Calculated properties

HfZr3 in No. 187, neutral vacancy on the Hf sublattice, 36-atom supercell; DFT (PBEsol); average displacement of first-nearest-neighbor atoms away from the defect site -0.016 Å; maximum host-atom displacement Δr_max 0.034 Å
HfGa in P-6m2, (11-20) surface, 7.8 Å film; DFT (r2SCAN); workfunction 3.15 eV
Ta2NbGe6 in No. 21, W-for-Ta substitution, on 1 of 8 sublattice sites; DFT (PBE); average DOS within approximately ±0.4 eV of the Fermi level 0.350 states/eV per atom
NbAl in No. 187, (11-20) facet, film thickness 5.9 Å; DFT (PBE); ⟨dNN⟩ 2.750 Å; film thickness measured between the outermost atomic centers 4.128 Å; separation of the closest pair of atoms 2.715 Å
Pd3P in No. 62; PET-MAD-S 1.6 (machine-learned potential); V/N 14.6 Å3/atom; vs experiment: volume 14.35 Å³/atom (diffraction)
AuCu3-type YSn3 in Pm-3m, neutral Y-on-Sn antisite, 32-atom cell; DFT (PBE); average DOS within approximately ±0.4 eV of the Fermi level 0.550 states/eV per atom
wurtzite AlN in P63mc, neutral Al vacancy, 36-atom cell; DFT (LDA); calculated largest eigenvalue gap in the neighborhood of the Fermi level 3.601 eV; calculated ε(lowest unoccupied) − ε(highest occupied) 0.230 eV; vs experiment: undoped AlN (wurtzite, P63mc): band gap 6.23 eV
TiNbSiGe in No. 59; DFT (PBE); V/N 16.0 Å3/atom
IrRu3Rh6Ni2Al12 in No. 42; SevenNet-l3i5 (machine-learned potential); heat of formation -0.96 eV/atom
HfC in P63/mmc, Al substituting for Hf, 1 in 16; DFT (PBE); a-axis lattice constant 3.846 Å; cell parameter along the c axis 4.630 Å; ⟨d⟩ from the doped site to its 5 NNs 2.248 Å; volume change per atom -1.050 %
PtPdSi2 in No. 31, (100) facet, film thickness 5.3 Å; DFT (PBE) (remark: doubtful: it includes the strain energy of another functional's geometry); E_surf 1.45 J/m2
zinc-blende SiGe in No. 216, (110) facet, 9.8 Å film with H-terminated surfaces; DFT (PBE); IP 4.26 eV
diplatinum silicide in No. 62; DFT (PBE) (remark: doubtful: it includes the strain energy of another functional's geometry); heat of formation -0.59 eV/atom; vs experiment: Pt2Si (I4/mmm): formation enthalpy -190 kJ/mol, or -0.64 eV/atom (298.15 K, calorimetry)
MoSeTe in No. 62, 2D sheet, 1 monolayer; r²SCAN+D3(BJ); energy of cleavage 0.41 J/m2
PdFe in No. 166, (11-20) facet, film thickness 6.8 Å; DFT (PBE); average DOS within approximately ±0.2 eV of the Fermi level 1.015 states/eV per atom; spin polarisation in the vicinity of the Fermi level -56.41 %; maximum local spin moment 3.044 μB
YScCo4B4 in No. 123, La-for-Y substitution, on 1 of 4 sublattice sites; MACE-MPA-0 (machine-learned potential); energy of substitution 0.88 eV
rock-salt lutetium bismuthide, (001) facet, film thickness 12.3 Å; WC (remark: doubtful: it includes the strain energy of another functional's geometry); E_surf 0.63 J/m2
rubidium hexafluorostannate in No. 164; DFT (PBEsol) (remark: doubtful: it includes the strain energy of another functional's geometry); heat of formation -2.78 eV/atom
ScAlN2 in No. 33, (010) facet, film thickness 3.4 Å; DFT (r2SCAN); E_surf 1.73 J/m2
cubic zirconium oxysulfide, (001) facet, film thickness 8.5 Å; DFT (LDA); calculated band gap 1.91 eV
alpha-titanium sesquioxide; DFT (PBE); V/N 10.5 Å3/atom; vs experiment: volume 10.44 Å³/atom (diffraction)
GeSn3PO7 in No. 25, dopants far apart; DFT (PBEsol) (remark: doubtful: the moment doesn't fit the electron count, so bands are partly filled on this k-mesh); calculated ε(lowest unoccupied) − ε(highest occupied) 0.000 eV
Cd2Zn2TeSe3 in No. 160; MACE-MPA-0+D3(BJ) (machine-learned potential); GH 14.36 GPa; isotropic Young's modulus in the Voigt–Reuss–Hill (VRH) scheme 39.14 GPa; elastic stiffness c11 69.99 GPa; elastic stiffness c12 35.66 GPa; elastic stiffness c13 32.51 GPa; elastic stiffness c33 88.64 GPa
TiCrC2 in No. 166, (11-20) facet, film thickness 4.4 Å; DFT (LDA) (remark: doubtful); average DOS within approximately ±0.2 eV of the Fermi level 0.620 states/eV per atom